{"compound": "tetragonal ordered Li₀.₅Rb₀.₅NaS", "space_group": "P4mm, tetragonal", "method": "MS2", "reciprocal of the direction-averaged inverse hole effective mass [m_0]": 1.015}
{"compound": "cubic MoGa₃", "space_group": "Pm3̄m, cubic", "method": "PBEsol+DMFT", "largest long-lived d-shell local moment in the paramagnetic state [μB]": 0.755, "maximum equal-time d-shell moment [μB]": 1.921, "quasiparticle mass enhancement 1/Z": 1.701}
{"compound": "tetragonal VNO", "space_group": "I4₁md, tetragonal", "method": "r2SCAN", "reciprocal of the direction-averaged inverse hole effective mass [m_0]": 0.416}
{"compound": "tI16-B₂CO", "system": "external pressure of 2.5 GPa", "method": "AM05", "average high-frequency dielectric constant": 5.115, "directionally averaged long-wavelength refractive index": 2.262, "optical anisotropy Δn (ne − no)": 0.014}
{"compound": "Fe2CoGa", "space_group": "F-43m", "method": "HSE06", "remark": "doubtful: the run may have ended in a false, metastable or unconverged electronic or spin state", "lowest Γ-point phonon frequency excluding acoustic modes (imaginary reported as negative) [1/cm]": 117.5}
{"compound": "tetragonal Ga₇NP₆", "space_group": "I4̄m2, tetragonal", "method": "PBEsol", "reciprocal of the direction-averaged inverse hole effective mass [m_0]": 0.208}
{"compound": "rhombohedral Y₂Ga₂AlN₅", "space_group": "R3m, rhombohedral", "method": "HSE06", "ΔHf [eV/atom]": -0.90}
{"compound": "hexagonal cadmium telluride", "system": "+4.5% shear deformation between [112̄0] and [11̄00]", "method": "HSE06", "calculated lowest direct band-gap energy E_dir [eV]": 1.444, "strain energy [meV/atom]": 3.107, "tangential stress [GPa]": 0.628, "expt.": "CdTe (P63mc): band gap 1.47 eV (film, UV-Vis absorption)"}
{"compound": "monoclinic Mn₂HgSeTe₂", "space_group": "Cm, monoclinic", "method": "r2SCAN", "remark": "not the ground state", "lowest Γ-point phonon frequency excluding acoustic modes (imaginary reported as negative) [1/cm]": 30.19}
{"compound": "tetragonal ZrNb₂N", "space_group": "P4/nmm, tetragonal", "method": "HSE06", "remark": "without LO-TO splitting", "highest-frequency Γ mode without LO–TO splitting [1/cm]": 556}
{"compound": "Sr3ZnAl3Si2", "space_group": "P-62m", "method": "HISS", "remark": "doubtful", "near-Fermi-level density of states (DOS, window half-width ≈ 0.2 eV) [states/eV per atom]": 0.330}
{"compound": "orthorhombic Nb₅Pt", "space_group": "Cmmm, orthorhombic", "method": "PBEsol", "near-Fermi-level density of states (DOS, window half-width ≈ 0.2 eV) [states/eV per atom]": 0.780, "G_Hill [GPa]": 75.54, "Young's modulus E in the Hill approximation [GPa]": 202.0, "VRH Poisson's ratio": 0.337, "longitudinal wave velocity of the polycrystalline aggregate [km/s]": 5.350, "transverse elastic wave velocity in the polycrystal [km/s]": 2.651}
{"compound": "stannite Cu₂ZnGeTe₄", "system": "uniaxial strain ε = -3% along [110]", "method": "TPSS", "calculated Eg [eV]": 0.00}
{"compound": "MgBeO2", "space_group": "Cm", "method": "r2SCAN", "volume per atom [Å³/atom]": 9.2}
{"compound": "tetragonal CaZrSb", "space_group": "P4/nmm, tetragonal", "method": "PET-OMAD-S (machine-learned potential)", "K0 [GPa]": 58}
{"compound": "rhombohedral ordered Mg₀.₂₅Cd₀.₅Zn₀.₂₅S", "space_group": "R3m, rhombohedral", "method": "HSE06", "ΔHf [eV/atom]": -1.01}
{"compound": "rhombohedral InSbO₂", "space_group": "R3̄m, rhombohedral", "method": "SG4", "remark": "without LO-TO splitting", "highest-frequency Γ mode without LO–TO splitting [1/cm]": 514}
{"compound": "MgSc2Ga", "space_group": "Fm-3m", "method": "BLYP", "ΔHf [eV/atom]": -0.31}
{"compound": "trigonal PbB₂S₃F₂", "space_group": "P31m, trigonal", "method": "optB86b-vdW", "CBM effective mass [m_0]": 1.04}
{"compound": "CaIn3Zn", "space_group": "I4mm", "method": "PBEsol", "electrical resistivity at 300 K [μΩ-cm]": 13.1}
{"compound": "tetragonal strontium thiogallate", "space_group": "I422, tetragonal", "method": "EV93", "CBM effective mass [m_0]": 0.48}
{"compound": "brookite titania", "system": "+4.5% shear deformation between [100] and [001]", "method": "AM05", "calculated Eg [eV]": 2.34, "expt.": "unstrained TiO2 (brookite, Pbca): band gap 3.2 eV (direct)"}
{"compound": "trigonal LaPbSbO₆", "space_group": "P312, trigonal", "method": "DD-r2SCANH", "calculated lowest direct band-gap energy E_dir [eV]": 4.775}
{"compound": "Ni", "space_group": "Pm-3n", "method": "WC", "near-Fermi-level density of states (DOS, window half-width ≈ 0.2 eV) [states/eV per atom]": 2.026, "spin polarisation of the electronic states near the Fermi level [%]": -79.37, "largest single-site spin moment (m_max) [μB]": 0.628, "expt.": "Ni (Fm-3m): ordered moment 0.6 μB (for Ni, reduced to saturation at 0 K)"}
{"compound": "double antiperovskite Li₆OSI₂", "method": "PBEsol", "volume per atom [Å³/atom]": 16.7}
{"compound": "cubic Sc₆Sn₂O", "space_group": "Fm3̄m, cubic", "method": "HSE06", "lowest Γ-point phonon frequency excluding acoustic modes (imaginary reported as negative) [1/cm]": 101.0}
{"compound": "BaGe2O5", "space_group": "C2/c", "method": "PBEsol", "static relative permittivity": 28.3}
{"compound": "hexagonal vanadium ditelluride", "space_group": "P6̄m2, hexagonal", "system": "at the lattice parameters of MoTe₂", "method": "TPSS", "near-Fermi-level density of states (DOS, window half-width ≈ 0.2 eV) [states/eV per atom]": 0.272, "spin polarisation of the electronic states near the Fermi level [%]": 2.48, "largest single-site spin moment (m_max) [μB]": 0.987}
{"compound": "monoclinic CsI₂", "space_group": "C2/m, monoclinic", "system": "biaxially strained by -2% in the (100) plane", "method": "r2SCAN", "maximum first-shell bond length around cesium [Å]": 4.399, "strain perpendicular to the (100) plane [%]": 1.531}
{"compound": "rhombohedral MnNi₂Zn₄", "space_group": "R3̄m, rhombohedral", "method": "HSE06", "calculated Eg [eV]": 0.00}
{"compound": "Sr2CuO3", "space_group": "Immm", "method": "LDA", "near-Fermi-level density of states (DOS, window half-width ≈ 0.2 eV) [states/eV per atom]": 0.119}
{"compound": "monoclinic Sr₂CdPAs", "space_group": "P2₁/m, monoclinic", "method": "PBEsol", "remark": "doubtful", "static relative permittivity": 21.8}